r²SCAN+U gives Fe₂₂Zn₇O₄₀ (#8) a calculated band-gap energy of 1.39 eV.
r²SCAN+DMFT at 600 K with a fixed double counting, paramagnetic gives RuFe₂Ge₇ (#139) (double counting: fixed, bands: r2scan, kelvin: 600) a paramagnetic DMFT band gap of 0.0 eV, a mass renormalisation factor within DMFT of 1.22, a γ_DMFT per f.u. of 16.8 mJ/(mol K²), a maximum persistent local magnetic moment along one axis in the paramagnetic state (DMFT) of 0.26 μ_B and a largest DMFT instantaneous on-site magnetic moment (z component) of 1.69 μ_B.
DFT-r2SCAN gives MgYLaO₄ (#129) a calculated minimum direct band gap of 3.45 eV.
DFT-r2SCAN predicts that GaErCs₂Br₆ (#14) has a volume of 38.0 A^3/atom.
DFT-r2SCAN predicts that ZrSr₂Se₄ (#14) has a calculated density of 4.93 g/cc, an energy relative to the most stable decomposition products of 75 meV per atom and a cohesive energy of the solid of 4.73 eV per atom.
DFT-r2SCAN predicts that CoPd2CuGe2 (C2/m) has a K0 of 149 GPa.
DFT-HSE06 predicts that K3CS3Cl (R-3c) has a calculated minimum direct band gap of 2.84 eV.
r²SCAN+rVV10 gives OsSb₂O₇ (#62) a volume of 11.3 A^3/atom.
DFT-r2SCAN predicts that IrNiMn₄ (#123) has a K0 of 129 GPa.
DFT-HSE06 gives MnNi₂F₆ (#136) a mean altermagnetic spin-splitting energy calculated with the HSE06 hybrid functional of 0.056 eV.
DFT-r2SCAN gives Mn3Pd (Pm-3n) a largest site-resolved magnetic moment of 3.74 μ_B, a magnetic polarization J of 0.00 T, a magnitude of the spin polarisation P at the Fermi energy of 0.00 % and a ferromagnetic stabilization energy relative to the lowest competing magnetic order of -308 meV per magnetic atom.
DFT-r2SCAN gives Al₂Si (#11) (treated as non-magnetic) a formation energy per atom of 0.10 eV per atom.
DFT-r2SCAN gives AuAg₂F₆ (#84) a formation energy per atom of -1.19 eV per atom.
DFT-r2SCAN predicts that CoLaSi₂ (#63) has a formation energy per atom of -0.68 eV per atom.
DFT-r2SCAN gives Pd₁₂Co₃Ti₄Sc (#160) a calculated density of 9.73 g/cc, an energy relative to the most stable decomposition products of 49 meV per atom, a cohesive energy of the solid of 4.88 eV per atom and an electronic density of states at the Fermi level N(EF) of 0.30 per eV per atom.
In the lab, Sb2Te3 (R-3m) shows a band gap of 0.28 eV. optB88-vdW gives antimony telluride (Sb₂Te₃) (#62) a calculated band-gap energy of 0.40 eV.
DFT-PBEsol predicts that Ta2Ni8Cu2Zn5Al3 (R3m) has a G-modulus of 45 GPa and a Young's modulus (Y) of 123 GPa.
DFT-PBEsol predicts that Be₃NiO (#115) has a calculated band-gap energy of 0.00 eV.
r²SCAN+U+rVV10 gives Li7CdMn6S7Br7 (P3) a K0 of 39 GPa.
DFT-r2SCAN gives AuBaKTe (#129) a G-modulus of 12 GPa and a Young's modulus (Y) of 31 GPa.
DFT-r2SCAN gives Cr₃La (#129) a calculated density of 6.04 g/cc, an energy relative to the most stable decomposition products of 51 meV per atom, a cohesive energy of the solid of 3.55 eV per atom and an electronic density of states at the Fermi level N(EF) of 0.45 per eV per atom.
r²SCAN+U+rVV10 predicts that V₂SnO₅ (#15) has a net spin moment of 0.10 μB/atom.
As measured, GeSe (Pnma) has a smallest direct gap of 1.15 eV (single crystal, room-temperature absorption). r²SCAN+D4 predicts that GeSe (R-3m) has a calculated minimum direct band gap of 0.34 eV.
DFT-r2SCAN predicts that IrMnLa₂N₄ (#88) has a calculated density of 8.35 g/cc, an energy relative to the most stable decomposition products of 32 meV per atom, a cohesive energy of the solid of 5.65 eV per atom and an electronic density of states at the Fermi level N(EF) of 0.09 per eV per atom.